{"compound": "europium cobalt ruthenium silicide (Eu2Co3RuSi4)", "space_group": "C222, No. 21", "system": "+2% uniaxial deformation along [010]", "method": "r2SCAN", "density of states within about 0.2 eV of the Fermi level [states/eV per atom]": 0.822, "spin polarisation near the Fermi level [%]": 56.64, "largest spin moment on one atom [μB]": 6.722}
{"compound": "zinc blende SnTe", "experiment": "SnTe (Fm-3m): volume = 31.11 Å³/atom (diffraction)", "method": "r2SCAN", "volume [Å³/atom]": 46}
{"compound": "CuBS2", "space_group": "P21, No. 4", "system": "+0.75% uniaxial deformation along [001]", "method": "mBJ", "remark": "doubtful", "hole mass (harmonic mean over directions) [m_e]": 1.561}
{"compound": "AsS2", "space_group": "C2/m, No. 12", "system": "+2% uniaxial deformation along [010]", "method": "optPBE-vdW", "volume [Å³/atom]": 25}
{"compound": "SiGeC2", "space_group": "P3m1", "system": "at 2 GPa", "method": "MS0", "electron effective mass [m_e]": 0.39}
{"compound": "Pt-Ag compound Pt7Ag4", "space_group": "C2/m, No. 12", "method": "r2SCAN", "formation energy [eV/atom]": 0.0}
{"compound": "Ba3In2As2P2", "space_group": "Cm, No. 8", "system": "(001) biaxial strain, ε = +1.5%", "method": "r2SCAN", "energy relative to the unstrained cell [meV/atom]": 3.017, "mean in-plane stress, positive in tension [GPa]": 1.094}
{"compound": "Fe-Mn compound Fe2Mn", "space_group": "C2/m, No. 12", "system": "+3% uniaxial deformation along [010]", "method": "LDA", "density of states within about 0.4 eV of the Fermi level [states/eV per atom]": 1.166, "largest spin moment on one atom [μB]": 1.788}
{"compound": "rhodium gold germanide (Rh2AuGe)", "space_group": "Fm-3m, No. 225", "system": "with the lattice vectors of Rh2CuGe", "method": "HSE06", "density of states within about 0.2 eV of the Fermi level [states/eV per atom]": 0.187, "mean Fermi velocity [10⁵ m/s]": 8.546, "shear modulus (Hill average) [GPa]": 38.33, "Young's modulus (Hill average) [GPa]": 111.3, "elastic constant C11 [GPa]": 458.8, "elastic constant C12 [GPa]": 351.1}
{"compound": "Mg3MoN4", "space_group": "Pmn21", "system": "+1.5% biaxial strain in the (010) plane", "method": "PBEsol+DMFT", "largest lasting moment of a d shell in the paramagnet [μB]": 0.041, "largest instantaneous moment of a d shell [μB]": 1.651}
{"compound": "defect chalcopyrite HgGa2Se4", "system": "+3% uniaxial deformation along [001]", "method": "PBEsol", "volume [Å³/atom]": 26}
{"compound": "Ta-Au compound Ta5Au3", "space_group": "P4/mmm, No. 123", "method": "rev-vdW-DF2", "density of states within about 0.2 eV of the Fermi level [states/eV per atom]": 0.642}